Simulation summary

SnSiO4 [Pmmm] by MACE-MPA-0+D3(BJ) (machine-learned potential) => volume per atom 10.3 Å³/atom
Sn3Ti3C4Ge2 [P3m1], P = 1 GPa by PBEsol => N(E) within ~0.4 eV of EF 0.499 states/eV per atom
MoFe3 [Pmmn] by PBEsol => volume per atom 11.2 Å³/atom
Mg4NiRhFe2Sb4 [I222] by PET-OMat-S (machine-learned potential) => lowest optical phonon frequency at Γ (imaginary shown as negative) 74.36 cm-1
C6N6O3 [P21], at 6 GPa by r²SCAN+D3(BJ) (remark: doubtful) => direction-averaged hole mass mh (harmonic mean) 2.925 m_0
TaMoReSe6 [Cm], +2.25% shear strain between [001] and [010] by r²SCAN+D3(BJ) => energy difference ΔE with respect to the unstrained lattice 1.398 meV/atom, shearing stress 0.955 GPa
CaCd2P2 [P-3m1], +2% biaxial (0001) strain at constant perpendicular cell length by PBE0@PBE => theoretical minimum direct band gap 2.081 eV [measured: unstrained CaCd2P2 (P-3m1): band gap = 1.58 eV (powder, photoluminescence)]
K2Sn4SeS7 [P1] by HSE06 => cell length a 6.329 angstrom, lattice constant b 7.311 angstrom, unit-cell edge length c 9.844 angstrom, crystallographic density Dx 3.292 g cm⁻³, mean nearest-neighbour distance 2.519 angstrom, distance from potassium to the closest atom in its first coordination shell 3.230 angstrom
Cr3Ru [Pm-3n], fixed Cr3Co cell by LDA => N(E) within ~0.2 eV of EF 1.236 states/eV per atom, largest atomic spin magnetic moment 0.000 μ_B
CClN [I4mm], P = 1.5 GPa by r²SCANh => theoretical minimum direct band gap 6.337 eV
CsMgBiCl6 [P312], P = 3 GPa by HSE06 => cell length a 6.828 angstrom, unit-cell edge length c 6.601 angstrom, crystallographic density Dx 3.607 g cm⁻³, mean nearest-neighbour distance 2.589 angstrom, average Cs-site bond length (6 nearest neighbors) 3.250 angstrom
CaB2Se4 [I4/m] by HSE06 => volume per atom 22.2 Å³/atom
Ba3Sr3Zn2CdSn3 [Imm2] by PBEsol => volume per atom 32.8 Å³/atom
TlCoF3 [P4/mmm] by HSE06 => net spin moment 0.00 μB/atom
RuAu4Cu3 [Pmmm] by PET-OMat-S (machine-learned potential) => volume per atom 15.3 Å³/atom
Hg2Mg3SSe4 [R3m], ε_[0001] = +0.8%, uniaxial by HSE06 => cell length a 4.232 angstrom, unit-cell edge length c 52.07 angstrom, crystallographic density Dx 5.069 g cm⁻³, mean nearest-neighbour distance 2.569 angstrom, distance from sulfur to the closest atom in its first coordination shell 2.454 angstrom, longest center-to-vertex distance in the S coordination polyhedron 2.584 angstrom
BaPd2AsSb [I4/mmm] by r2SCAN => cell length a 4.666 angstrom, unit-cell edge length c 21.20 angstrom, crystallographic density Dx 7.872 g cm⁻³, mean nearest-neighbour distance 2.816 angstrom, distance from antimony to the closest atom in its first coordination shell 2.769 angstrom, longest center-to-vertex distance in the Sb coordination polyhedron 2.985 angstrom
Ti2CrAg [P4/mmm] by AM05 => N(E) within ~0.2 eV of EF 0.940 states/eV per atom, average band velocity magnitude at EF 2.988 10⁵ m/s
MgSn2Se3 [C2/m], Immm ordering by r2SCAN => volume per atom 25.3 Å³/atom
In3Al2AsSb4 [Imm2] by SevenNet-0 (machine-learned potential) => shear modulus (VRH average) 14.50 GPa, VRH Young's modulus 39.15 GPa, νH 0.350, hardness (Vickers, empirical estimate) 2.189 GPa, polycrystalline longitudinal sound velocity 3.572 km/s, S-wave velocity of the polycrystalline material 1.715 km/s
CdTe [P4_2/mnm], +2.25% [001]/[110] shear strain by BLYP => electron band mass 0.07 m_0 [measured: unstrained CdTe (F-43m): electron mass = 0.11 m_e (298 K)]
CoRu2Ni2 [I4mm] by r2SCAN => N(E) within ~0.2 eV of EF 1.188 states/eV per atom, degree of spin polarisation around EF -21.99 %, largest atomic spin magnetic moment 1.778 μ_B
BiAs2Te3 [P-3m1], +3.6% [1-100]/[0001] shear strain by PBEsol+D3(BJ) => energy difference ΔE with respect to the unstrained lattice 7.305 meV/atom, shearing stress 2.372 GPa
Ni2GeSi [Pmc2_1] by PBEsol (remark: doubtful: the k-mesh, or the interpolation on it, may be too coarse) => N(E) within ~0.2 eV of EF 0.279 states/eV per atom
Sn7SSe5Te [R3m] by PET-OMAD-S (machine-learned potential) => volume per atom 26.5 Å³/atom
L12 Pt3Sn [Pm-3m] by LDA => N(E) within ~0.2 eV of EF 0.308 states/eV per atom, average band velocity magnitude at EF 3.016 10⁵ m/s
Rb2CuVCl6 [P-3m1] by LDA => theoretical energy gap 0.00 eV
Zr2CoSb [P2_1/m] by PET-OMat-S (machine-learned potential) => volume per atom 19.9 Å³/atom
Sc4As3S [Cmmm] by HISS => theoretical energy gap 0.00 eV
V4TiC5 [R-3m], at 6 GPa by AM05 => theoretical energy gap 0.00 eV
CdHg2Te3 [P-3m1] by r²SCAN+rVV10 => enthalpy of formation -0.17 eV per atom
Al6Si5 [R-3c], P = 5 GPa by PBEsol (remark: doubtful: two programs disagree under PBEsol) => theoretical minimum direct band gap 0.867 eV